Computed values

compound	symmetry	case	observed	method	remark	result
Li12Nb4PO13	P1, #1	-	-	PBEsol	-	calculated highest occupied to lowest unoccupied eigenvalue gap 0.000 eV
PZT 50/50	Cm, #8	neutral Zr monovacancy (V(Zr)), 40 atoms/cell	-	MS2	-	calculated highest occupied to lowest unoccupied eigenvalue gap 1.080 eV
scandium vanadium antimonide (ScVSb)	-	(001)-oriented slab, around 13 Å in thickness, indices relative to the ordered structure's axes, outermost Sc exchanged for Y	-	PBEsol	-	N(E) within ~0.2 eV of EF 0.860 states/eV per atom; spin polarization around the Fermi energy 1.83 %; largest local magnetic moment (spin contribution) 0.411 μ_B
cadmium zinc telluride (Cd3Zn4Te7)	R3m, #160	-	-	r²SCAN	-	a-axis length 4.448 angstrom; c-axis lattice parameter 76.88 angstrom
strontium magnesium fluoride (SrMg2F6)	P-31m, #162	(11-20) surface plane, thickness t = 10.5 Å	-	PBEsol	-	ionization potential (IP) 8.4 eV
NbW3CN3	P-6m2, #187	Mo at the W position (Mo(W)), 1/9 substitution	-	PBEsol	-	energy of substitution -0.3 eV
intermetallic BaGa	I4/mmm, #139	-	-	rVV10+SOC	doubtful: it includes the strain energy of another functional's geometry	E_form -0.4 eV/atom
intermetallic Pt8PdAl2	C2/m, #12	(100) surface plane, thickness t = 13.3 Å	-	r2SCAN+SOC	-	calculated band gap 0.0 eV
wolframite-type magnesium molybdate	-	(110) surface plane, thickness t = 10.9 Å	MgMoO4 (C2/m): optical gap = 4.97 eV (the energy at which the edge's Urbach tails converge, from 100 to 500 K, by optical absorption, on a single crystal)	HISS	-	calculated band gap 5.0 eV
calcium lanthanum selenide (CaLa2Se4)	I-42d, #122	-	-	r²SCAN	-	a-axis length 9.032 angstrom; c-axis lattice parameter 9.117 angstrom
lithium gold phosphide (LiAuP2)	C2/m, #12	-	-	HSEsol	-	calculated minimum direct energy gap 2.034 eV
NaO	P63/mmc	neutral He interstitial, 32-atom cell, O-rich	-	SevenNet-l3i5 (machine-learned potential)	-	formation energy E_f 1.0 eV
platinum thallium arsenide (Pt5TlAs)	P4/mmm, #123	-	-	MGGAC	-	N(E) within ~0.4 eV of EF 0.208 states/eV per atom
arsenic(V) sulfide	Fdd2, #43	-	-	PBEsol	-	K0 8 GPa
ordered GeS0.5Te0.5	P21/m, #11	(100) surface plane, thickness t = 11.5 Å	-	HSE06	-	average nearest-neighbor distance 2.528 angstrom; slab thickness between the outermost nuclei 9.160 angstrom; min. internuclear distance 2.349 angstrom
intermetallic CrCu8	I4/mmm, #139	(100) surface plane, thickness t = 7.6 Å	-	PBEsol	-	surface energy 1.9 J/m^2
magnesium nickel phosphide (MgNi2P2)	I4/mmm, #139	(100) surface plane, thickness t = 11.5 Å	-	HSE06	-	N(E) within ~0.2 eV of EF 0.291 states/eV per atom
intermetallic MgSc2Hf	R-3m, #166	-	-	optPBE-vdW	-	N(E) within ~0.2 eV of EF 1.417 states/eV per atom; mean magnitude of the group velocity on the Fermi surface 1.652 10⁵ m/s
intermetallic Sr3Cu2Ga7	C2/m, #12	(100) surface plane, thickness t = 4.6 Å	-	r²SCAN	-	surface energy 0.7 J/m^2
Nb2Cu3Al	P63/mmc	-	-	PET-OMat-S (machine-learned potential)	-	G_Hill 75.16 GPa; Young's modulus E in the Hill approximation 195.2 GPa; elastic tensor component C11 255.9 GPa; elastic tensor component C12 108.9 GPa; elastic tensor component C13 117.3 GPa; elastic tensor component C33 256.2 GPa
intermetallic TaAuAl	P4/nmm, #129	(100) surface plane, thickness t = 8.5 Å	-	HSE12s	-	N(E) within ~0.2 eV of EF 0.466 states/eV per atom
zirconium monosulfide	I41md, #109	Ti at the Zr position (Ti(Zr)), 1/18 substitution	undoped ZrS (NaCl type, Fm-3m): band gap = 0 eV (a metal, no gap)	HSE06	doubtful: the k-points may have missed a band edge, or a crossing of bands	calculated widest gap in the density of states around EF 0.362 eV; calculated highest occupied to lowest unoccupied eigenvalue gap 0.362 eV
NaHgPO4	Cmcm	Ge substituting for P, 1 in 4	-	B3LYP	-	calculated widest gap in the density of states around EF 1.597 eV; cell spin magnetic moment 1 μ_B; largest local magnetic moment (spin contribution) 0.445 μ_B
CrAsTe	P213, #198	(001) surface plane, thickness t = 9.4 Å	-	PBEsol	doubtful: the gap is so narrow that the bands may be crossed or inverted	calculated band gap 0.1 eV